Calculated properties

When Y2HfGeO7 (space group Cm) is calculated with PW91 (remark: doubtful: it includes the strain energy of another functional's geometry), the formation enthalpy is -3.16 eV per atom.
We ran PET-OMat-S (machine-learned potential) on KMnH3 (space group Pm-3m) and found that its formation enthalpy is 0.00 eV per atom.
As measured, In2O3 (R-3c) has a formation enthalpy of -925.92 kJ/mol (α, 298 K). We ran PBEsol on corundum-type indium oxide and found that its formation enthalpy is -1.66 eV per atom.
When HgCrO2 (space group Pnma) is calculated with PBE+U, the formation enthalpy is -1.35 eV per atom.
When Cd3Sn5O8 (space group Imm2) is calculated with r2SCAN (remark: doubtful: it includes the strain energy of another functional's geometry), the formation enthalpy is -1.22 eV per atom.
We ran SevenNet-l3i5 (machine-learned potential) on titanium orthosilicate (TiSiO4) (space group R-3m) and found that its formation enthalpy is -2.91 eV per atom.
We ran LDA on LuTaS2Se2 (space group Pm) (remark: doubtful: it includes the strain energy of another functional's geometry) and found that its formation enthalpy is -1.27 eV per atom.
We ran PBEsol on Pt6TiSi2 (space group P-62m) and found that its formation enthalpy is -0.62 eV per atom.
When Ca3SnCl8 (space group P3m1) is calculated with rev-vdW-DF2, the formation enthalpy is -2.22 eV per atom.
Experimentally, PtAs2 (Pa-3) has a formation enthalpy of -176 kJ/mol (give or take 0.051, at 298 K, from decomposition pressures by torsion effusion). When platinum diarsenide (PtAs2) (space group P-3m1) is calculated with r²SCAN+rVV10 (remark: doubtful: it includes the strain energy of another functional's geometry), the formation enthalpy is -0.21 eV per atom.
We ran PBE on Cd2AsI (space group P3m1) and found that its formation enthalpy is -0.31 eV per atom.
We ran PBEsol on In2PtBi2 (space group C2/c) (remark: doubtful: it includes the strain energy of another functional's geometry) and found that its formation enthalpy is -0.15 eV per atom.